body-centered cubic Ta, at 10 GPa by r2SCAN+rVV10 -> calculated band gap E$_{g}$ 0.00 eV [expt.: Ta (Im-3m) at ambient pressure: band gap 0 eV (a metal, no gap)]
FeLiP$_{2}$O$_{7}$ in P2$_{1}$, +3% biaxial strain in the (001) plane by GGA-PBEsol -> net magnetization 0.45 Bohr magnetons per atom
AlInO$_{3}$ in R32 by DFT-LDA -> mean atomic volume 10.4 Å³/atom
AlOCl in P2/c, on the lattice of FeOCl by GGA-PBEsol -> calculated band gap E$_{g}$ 4.92 eV
MoW$_{2}$Se$_{6}$, 2D sheet by GGA-PBEsol (remark: doubtful) -> m$_{e}$* 0.47 m0
GeO in Cmc21, at 4 GPa by rev-vdW-DF2 -> first-shell O bond distance (max.) 2.004 angstrom, (V − V$_{0}$)/V$_{0}$ -10.19 %
NbSi in Cmmm by revPBE -> DOS within ~0.2 eV of E$_{F}$ 0.523 states/eV per atom, mean magnitude of the group velocity on the Fermi surface 7.162 10⁵ m/s
PbMgGe$_{2}$N$_{4}$ in Cm, at 5 GPa by GGA-PBE -> first-shell Pb bond distance (max.) 2.388 angstrom, (V − V$_{0}$)/V$_{0}$ -5.045 %
InNi$_{6}$As in P4/mmm, -1.2% biaxial strain in the (100) plane by rSCAN (remark: doubtful) -> DOS within ~0.2 eV of E$_{F}$ 0.577 states/eV per atom
AgSrAs in P6$_{3}$/mmc by GGA-PBEsol -> mean atomic volume 24.1 Å³/atom [expt.: volume 24.55 Å³/atom (diffraction)]
InGaZnO4 in R3m, -1.5% uniaxial strain along [11-20] by PET-OMat-S (machine-learned potential) -> strain energy 1.339 meV/atom, uniaxial stress (tension positive) -2.342 GPa
Sn3GeS4Se4 in P-3m1 by GLLB-SC -> calculated band gap E$_{g}$ 0.61 eV
ordered TiSi$_{0.5}$Ge$_{0.5}$ in C2/m, +1% biaxial strain in the (001) plane by GGA-PBEsol -> first-shell Ge bond distance (max.) 2.899 angstrom, strain along the (001) plane normal -0.806 %
Ga$_{2}$AlInAsBi$_{3}$ in Cm, +1% uniaxial strain along [010] by GGA-PBEsol -> mean atomic volume 30.9 Å³/atom
H2NiO2 in C2/m by rVV10 -> theoretical density 3.891 g cm⁻³, ⟨d$_{NN}$⟩ 1.200 angstrom, lattice constant a 5.548 angstrom, b lattice parameter 3.177 angstrom, cell length c 4.489 angstrom, lattice angle β of the conventional cell 90.01 ° [expt.: H2NiO2 (β, P-3m1): density 3.948 g/cm³]
CsRbZrCl6 in F-43m, +0.8% uniaxial strain along [110] by HSE06@PBE -> calculated band gap E$_{g}$ 5.36 eV
LaLiSb$_{2}$O$_{7}$ in I-4m2, -4.5% biaxial strain in the (001) plane by GGA-PBEsol -> m$_{e}$* 0.27 m0
ordered Ta$_{0.25}$Nb$_{0.75}$C in Imm2 by revPBE -> DOS within ~0.2 eV of E$_{F}$ 0.854 states/eV per atom
PbO, 2D sheet, on the lattice of SnO by DFT-LDA (remark: doubtful: it relaxed to a cell whose proportions differ from the given one's by over 8%) -> calculated E$_{g}$^dir 2.656 eV
Zr2TiN3 in Immm by r2SCAN meta-GGA -> DOS within ~0.2 eV of E$_{F}$ 0.399 states/eV per atom
AlBN$_{2}$ in P3m1, -3.6% biaxial strain in the (0001) plane by GGA-PBE -> strain energy 39.84 meV/atom, average in-plane stress (tensile positive) -22.60 GPa
MoWNb$_{2}$Se$_{8}$ in Imm2 by rev-vdW-DF2 -> DOS within ~0.4 eV of E$_{F}$ 0.434 states/eV per atom
In$_{2}$GaN$_{2}$As in P3m1 by MACE-MPA-0 (machine-learned potential) -> compression modulus 87 GPa
Ti$_{2}$CCl$_{2}$ in P-3m1 by DFT-LDA (remark: doubtful: it includes the strain energy of another functional's geometry) -> formation energy from the elements -1.59 eV per atom